DFT results

Al1 Ba2 In1 O5 [Fmm2] | PBEsol+D3 | electron effective mass m*: 0.42 m_0
Cu1 Sn2 [Fm-3m] | DFT (PBEsol) | heat of formation: -0.01 eV atom⁻¹
Hg2 Pd1 Y3 [P-3m1] | HSE06 hybrid DFT | C33: 135.2 GPa | C44: 32.75 GPa | ν (Hill average): 0.307 | polycrystalline longitudinal sound velocity: 3.709 km/s | shear sound speed (polycrystalline): 1.958 km/s | elastic Debye temperature θD: 225.2 K
ScPt2In [P4/mmm] | HSE06 hybrid DFT | bulk modulus: 155 GPa
Mo3 Ru1 [Immm], in the unit cell of Nb3Ru | HSEsol+SOC | calculated energy band gap: 0.00 eV [experiment: unstrained Mo3 Ru1 (A15, Pm-3n): band gap 0 eV (a metal, no gap)]
AgCu [Pm-3m] | optB88-vdW | heat of formation: 0.12 eV atom⁻¹
ordered Ba0.5Sr0.5Sc2S2Se2 [C222], P = 4 GPa | PET-OMAD-S (machine-learned potential) | volume: 24.9 Å³/atom
ordered Hg0.4Zn0.6S0.6Se0.4 [R3m] | Stillinger-Weber (force field) (remark: without LO-TO splitting) | maximum zone-center phonon frequency (no LO-TO splitting): 448 1/cm
AgNiP [P4/nmm] | HSE06 hybrid DFT | heat of formation: -0.12 eV atom⁻¹
C2 Nb1 Ta2 [R-3m], in the unit cell of NbV2C2 | HSE06 hybrid DFT | electronic DOS in a window of about ±0.2 eV centered on the Fermi energy: 0.196 states/eV per atom
Co2 Ge1 Ni2 Pb1 [P4mm] | PBEsol+DMFT | maximum dynamically screened moment of a d shell in the paramagnetic state: 0.641 Bohr magnetons | largest instantaneous d-shell moment m_inst: 1.498 Bohr magnetons | ratio of the quasiparticle effective mass to the band mass: 1.796
C2 Cu1 S1 Sc4 [P-6m2] | PET-OMat-S (machine-learned potential) | C44: 36.07 GPa | ν (Hill average): 0.284 | polycrystalline longitudinal sound velocity: 6.403 km/s | shear sound speed (polycrystalline): 3.514 km/s | elastic Debye temperature θD: 465.6 K
lanthanum dititanate [C2/m] | LDA+U | volume: 16.1 Å³/atom [experiment: La2Ti2O7 (P21): volume 12.65 Å³/atom (diffraction)]
Cr1 Ru2 [I4/mmm] | DFT (PBEsol) | shear sound speed (polycrystalline): 3.705 km/s | elastic Debye temperature θD: 526.7 K
strontium zinc oxide [Cmcm] | HSE06 hybrid DFT | density ρ: 5.509 g/cm3 | mean distance to the closest neighbouring atom: 2.128 Å | lattice parameter a: 3.350 Å | lattice parameter b: 11.42 Å | lattice parameter c: 5.828 Å | mean Sr-site bond distance (CN = 6): 2.593 Å
Co1 Nb1 Ni1 Si2 [I-4m2] | DFT (PBEsol) | electronic DOS in a window of about ±0.2 eV centered on the Fermi energy: 0.689 states/eV per atom | near-EF spin polarization: 11.23 % | shear modulus (VRH average): 100.3 GPa | isotropic Young's modulus in the Voigt–Reuss–Hill (VRH) scheme: 260.4 GPa | C11: 310.5 GPa | C12: 165.3 GPa
ordered BeHgS0.5Te1.5 [Pmm2], under biaxial strain of -3% in the (001) plane | HSE06 hybrid DFT | lattice parameter a: 3.979 Å | lattice parameter b: 4.042 Å | lattice parameter c: 12.54 Å | density ρ: 6.869 g/cm3 | mean distance to the closest neighbouring atom: 2.486 Å | minimum first-shell coordination distance d_min of Hg: 2.569 Å
NbFe2In [Fm-3m] | MACE-MPA-0 (machine-learned potential) | volume: 14.9 Å³/atom
Cu2 S3 Se1 Si1 Sr1 [P1] | M08-HX | calculated minimum vertical band gap: 5.090 eV
Mg4PdGa [I422] | DFT (PBEsol) | frequency of the lowest Γ-point optical mode (negative values denote imaginary frequencies): 117.0 1/cm
Ge3 S1 Se2 [C2/c] | DFT (PBEsol) | shear modulus (VRH average): 49.04 GPa | isotropic Young's modulus in the Voigt–Reuss–Hill (VRH) scheme: 118.5 GPa | ν (Hill average): 0.208 | polycrystalline longitudinal sound velocity: 4.938 km/s | shear sound speed (polycrystalline): 2.997 km/s | elastic Debye temperature θD: 359.2 K
Al4 Cl4 S1 Se3 [P1] | vdW-DF-cx | harmonic mean of the directional hole effective masses: 1.598 m_0
Na5 P1 S1 [P4/mmm] | DFT (PBEsol) | C33: 43.53 GPa | C44: 25.56 GPa | ν (Hill average): 0.223 | polycrystalline longitudinal sound velocity: 5.311 km/s | shear sound speed (polycrystalline): 3.170 km/s | elastic Debye temperature θD: 373.9 K
Ga1 H1 I1 [Immm] | GW (G0W0@r²SCAN) | calculated minimum vertical band gap: 3.230 eV
famatinite Cu3SbS4 [I-42m] | optB88-vdW | frequency of the lowest Γ-point optical mode (negative values denote imaginary frequencies): 61.42 1/cm
changchengite (IrBiS) | r²SCAN+D3(BJ) | heat of formation: -0.41 eV atom⁻¹
SiC [P-6m2], +1% uniaxial strain along [11-20] | r²SCAN+rVV10 | calculated minimum vertical band gap: 2.199 eV [experiment: unstrained SiC (3C, F-43m): smallest direct gap 6.0 eV (298 K)]
Ir2 Mo1 Ti3 [Cmmm], under biaxial strain of -1% in the (001) plane | r²SCAN+SOC | electronic DOS in a window of about ±0.2 eV centered on the Fermi energy: 0.401 states/eV per atom | elastic strain energy: 3.393 meV per atom | avg. in-plane stress (+ = tension): -3.647 GPa
MgZn2O3 [P3m1], +3% biaxial strain in the (0001) plane | r2SCAN meta-GGA | lattice parameter a: 3.324 Å | lattice parameter c: 7.697 Å | density ρ: 4.578 g/cm3 | mean distance to the closest neighbouring atom: 1.985 Å | minimum first-shell coordination distance d_min of Zn: 1.986 Å | maximum first-shell Zn–neighbour separation r_max: 2.011 Å
Cl1 H1 Pb1 Se1 [C2/m] | DFT-LDA (remark: without LO-TO splitting) | maximum zone-center phonon frequency (no LO-TO splitting): 2216 1/cm
Cu1 K1 Na2 O2 [I4/mmm] | LC-ωPBE | calculated minimum vertical band gap: 9.017 eV
CoAlGe [P4/nmm], +2% biaxial strain in the (110) plane | DFT (PBEsol) | frequency of the lowest Γ-point optical mode (negative values denote imaginary frequencies): 134.4 1/cm